crystal  space group  case  experiment  theory  remark  top zone-centre optical mode [cm⁻¹]
Bi2Ti4O11  C2/m  -1% uniaxial strain along [010]  -  r²SCAN  without LO-TO splitting  898
NaLi3B2F10  No. 12  biaxially strained by +1% in the (001) plane, cell otherwise fixed  -  HISS  without LO-TO splitting  1131
Ag2POF5  No. 44  -  -  r²SCAN  without LO-TO splitting  948
NaAgH3  No. 139  -  -  GGA-PBEsol  without LO-TO splitting  1333
Ag2CuIn  No. 123  -  -  GGA-PBEsol  without LO-TO splitting  175
Li2TlBiO4  No. 121  -  -  GGA-PBEsol  without LO-TO splitting  467
Mg2SiO4  No. 164  -2.4% [1-100] uniaxial strain  unstrained Mg2SiO4 (spinel, Fd-3m): highest zone-centre phonon = 837 cm⁻¹ (powder, micro-Raman)  GGA-PBEsol  without LO-TO splitting  959
Li2MgZnAs2  No. 115  -  -  HSE  without LO-TO splitting  408
NbRuSi  No. 187  biaxial ε∥ = +1%, (10-10) plane  -  HSE  without LO-TO splitting  372
LaAlSn  No. 187  -  -  GGA-PBEsol  without LO-TO splitting  311
Mg2GeSiN4  No. 82  -  -  GGA-PBEsol  without LO-TO splitting  808
epsilon-InSe  -  +0.8% [0001] uniaxial strain  unstrained InSe (P-6m2): highest zone-centre phonon = 226 cm⁻¹ (Raman scattering)  rVV10  doubtful: differences from other cells or methods may come from unequal k-meshes, smearings or other settings; without LO-TO splitting  211